First-principles data

AgZr2Sn [I4/mmm] | PBEsol (remark: without LO-TO splitting) | highest phonon wavenumber at q = 0 (without LO–TO splitting): 203 cm⁻¹
Al₇P₂AsSb₄ [R3m, rhombohedral] | PET-OMAD-S (machine-learned potential) | formation energy: -0.23 eV per atom
BaScGeF [P4/nmm, tetragonal] | r2SCAN | theoretical energy band gap: 0.93 eV
Heusler YCu2In [Fm-3m] | r2SCAN | theoretical density: 7.656 g/cc | mean distance to the closest neighbouring atom: 2.856 Å | length of lattice vector a: 6.596 Å | ⟨d⟩ from the Y site to its 8 NNs: 2.856 Å; vs measured: a = 6.601 Å (diffraction)
YIrPO [P4/nmm, tetragonal] | rSCAN | formation energy: -2.19 eV per atom
La₂InFeO₆ [R3̄, rhombohedral] | PBEsol+DMFT (remark: not the ground state) | maximum long-time d-shell magnetic moment in the paramagnetic phase: 4.687 μB | largest instantaneous d-shell magnetic moment: 4.717 μB
HfNb₃Zn₄ [I4/mmm, tetragonal] | LDA | electronic DOS in a window of about ±0.2 eV centered on the Fermi energy: 0.594 states/eV per atom
SrPbSSe [R3m, rhombohedral] | PET-OMAD-S (machine-learned potential) (remark: without LO-TO splitting) | highest phonon wavenumber at q = 0 (without LO–TO splitting): 194 cm⁻¹